Simulation summary

When a neutral aluminum-site vacancy (V_Al) in AlInS3 (P6_3/mmc) (relative to the pure elements, supercell of 30 atoms) is calculated with DFT-LDA, the formation enthalpy is 4.69 eV.
When a (010)-oriented Al2CO surface (Ima2) (7.8 Å thick film) is calculated with HSE06 hybrid DFT, the E_vac − E_CBM is 3.30 eV.
We ran DFT-LDA on Ag substituting for Ni (site 2 of 3) in Ni3PtSi4 (Pm) (1 in 12) (remark: doubtful: it includes the strain energy of another functional's geometry) and found that its ΔE_sub is 2.67 eV.
We ran PBE+D3 on the (110) surface of chalcopyrite CuGaSe2 (I-42d) (8.0 Å film) and found that its ionization energy is 5.15 eV.
When B2 CoHf (Pm-3m) is calculated with PET-OMat-S (machine-learned potential), the average volume per atom is 15.7 Å³/atom. Measurements on it find a volume of 15.84 Å³/atom (diffraction).
When a neutral oxygen-site vacancy (V_O) (site 2 of 4) in Al4Bi2O9 (Pbam) (relative to the pure elements, supercell of 30 atoms) is calculated with DFT (PBEsol) (remark: doubtful: it includes the strain energy of another functional's geometry), the formation enthalpy is 6.56 eV.
We ran MACE-MPA-0 (machine-learned potential) on a (111)-oriented Ti2Ni surface (Fm-3m) (6.8 Å thick film) and found that its surface energy per unit area is 1.38 J m-2.
When a neutral niobium-site vacancy (V_Nb) in NbLi2SbO6 (R3) (relative to the pure elements, supercell of 40 atoms) is calculated with DFT (PBE), the formation enthalpy is 16.97 eV.
When aluminum substituting for platinum (Al_Pt) in a sheet of PtS2 (with 8.33% aluminum) is calculated with DFT (PBEsol) (remark: doubtful), the total magnetization of the cell is 0.944 μB.
We ran DFT (PBEsol) on a (110)-oriented TaCrO4 surface (I4_1md) (4.7 Å thick film) and found that its E_vac − E_CBM is 5.03 eV.
When ordered In0.375Ga0.25Al0.375P (Cm) is calculated with vdW-DF, the average volume per atom is 23.9 Å³/atom.
We ran DFT (PBEsol) on a (11-20)-oriented delafossite AlAgO2 surface (R-3m) (4.4 Å thick film) (remark: doubtful: it includes the strain energy of another functional's geometry) and found that its surface energy per unit area is 1.52 J m-2.
When the (010) surface of Hf3ZrN4 (C2/m) (4.8 Å film) is calculated with r2SCAN meta-GGA, the ⟨d_NN⟩ is 2.182 Å, the height difference between the highest and lowest nuclei in the film is 3.092 Å and the minimum interatomic distance is 2.149 Å.
We ran r2SCAN meta-GGA on Ta2Nb4O15 (Cm) (remark: doubtful) and found that its ⟨d_NN⟩ is 1.922 Å.
We ran HSE06 hybrid DFT on Co2FeLi3O6 (C2/m) and found that its largest atomic spin magnetic moment is 4.013 μB.
We ran vdW-DF2 on a (010)-oriented VTiO4 surface (Cmmm) (6.6 Å thick film) and found that its ionization energy is 5.71 eV.
We ran vdW-DF-cx on strontium substituting for barium (Sr_Ba) (5-fold site) in PbAl5Ba5 (P-6m2) (substitution level 1/15) and found that its density of states within about 0.4 eV of the Fermi energy is 0.430 states/eV per atom.
When a (100)-oriented ordered Mg0.6Zn0.4O surface (C2/m) (13.0 Å thick film) is calculated with DFT-LDA, the computed lowest direct band-gap energy E_dir is 0.287 eV.
When a two-dimensional structure of TiSSe is calculated with DFT (PBEsol), the lattice parameter a is 3.407 Å and the z_max − z_min of the atomic positions is 2.975 Å.
When Cd substituting for La in hexagonal La2O2S (P-3m1) (1 in 12) is calculated with DFT (PBEsol), the lattice parameter a is 3.990 Å, the lattice parameter c is 6.937 Å and the relative change in volume per atom is -0.687 %.
We ran r2SCAN+rVV10 on ordered NbWS0.5Se3.5 (Pm) (remark: doubtful: it includes the strain energy of another functional's geometry) and found that its heat of formation is -0.82 eV per atom.
When a neutral tellurium-on-lithium antisite defect (Te_Li) (site 2 of 2) in ZrLi2TeO6 (R3) (relative to the pure elements, supercell of 40 atoms) is calculated with DFT (PBE), the formation enthalpy is 7.60 eV.
When a (0001)-oriented C40 NbSi2 surface (11.0 Å thick film) is calculated with DFT (PBEsol), the density of states within about 0.2 eV of the Fermi energy is 0.750 states/eV per atom.
When a (11-20) film of CrNbC2 (about 7 Å thick (on the ordered crystal's own axes), with Al for the outermost Cr) is calculated with DFT (PBE) (remark: doubtful), the vacuum work function is 3.87 eV.
We ran HSE06@PBE on In3SrNaP4 (P-43m) and found that its computed maximum bandgap in the neighbourhood of the Fermi energy is 0.757 eV and its computed E_LUMO − E_HOMO is 0.757 eV.
When B2 AgLi is calculated with revPBE, the average volume per atom is 16.7 Å³/atom. Experiment gives it a volume of 15.90 Å³/atom (diffraction).
When Si substituting for As in SrCu4As2 (R-3m) (12.5% Si) is calculated with DFT (PBEsol), the density of states within about 0.4 eV of the Fermi energy is 0.271 states/eV per atom.
We ran LAK on zincblende AlSb (remark: doubtful: it includes the strain energy of another functional's geometry) and found that its heat of formation is -0.25 eV per atom. Experiment gives it a formation enthalpy of -50.4 kJ/mol (298 K).
We ran DFT-LDA on bismuth substituting for selenium (Bi_Se) (site 2 of 2) in ε-InSe (substitution level 1/16) (remark: doubtful) and found that its total magnetization of the cell is 0.000 μB and its largest atomic spin magnetic moment is 0.000 μB.
We ran PBE+D3(BJ) on a sheet of ZrTe2 (P-3m1) (2 layers) and found that its cleavage energy is 0.60 J m-2.
We ran r2SCAN meta-GGA on boron substituting for carbon (B_C) (site 2 of 2) in Si2CGe (P3m1) (with 25% boron) and found that its density of states within about 0.4 eV of the Fermi energy is 0.129 states/eV per atom.
When a neutral calcium-on-platinum antisite defect (Ca_Pt) in post-perovskite PtCaO3 (cell size N_atoms = 30) is calculated with vdW-DF-cx, the computed maximum bandgap in the neighbourhood of the Fermi energy is 0.847 eV and the computed E_LUMO − E_HOMO is 0.000 eV.